Formula, Symmetry, measured, Functional, Volume [Å³ per atom]
Zr5In3B, "P63/mcm, #193", -, DFT-PBEsol, 20
Li3CaSbO5, P-1, -, DFT-r2SCAN, 11
SrCu2S2, "P-3m1, #164", -, DFT-HSE06, 19
TiTaO4, "I-4m2, #119", -, DFT-PBEsol, 12
ZnAlAsSe, "Pmm2, #25", -, r²SCAN+rVV10, 23
Ca2N (calcium subnitride), "R-3m, #166", "volume 24.02 Å³/atom (298 K, diffraction)", DFT-r2SCAN, 24
K2FeGeO4, "I-4, #82", -, r²SCAN+U, 15
Cu3Ag3Sn2, P-6m2, -, DFT-r2SCAN, 17
CaHgO2, "R-3m, #166", -, r²SCAN0, 17
Ca2Cu9Au, "Imm2, #44", -, DFT-r2SCAN, 15
TiNi11Be8, P4/mmm, -, DFT-r2SCAN, 9
Ba2MnTe6, "Amm2, #38", -, r²SCAN+rVV10, 34